C7H5BrN2S (P-1): calculated and measured properties

Volume
- lab: 13.15 Å³/atom (291 K, diffraction)
- lab: 12.48 Å³/atom (291 K, diffraction)
- calculated, r²SCAN+rVV10: 12.35 Å³/atom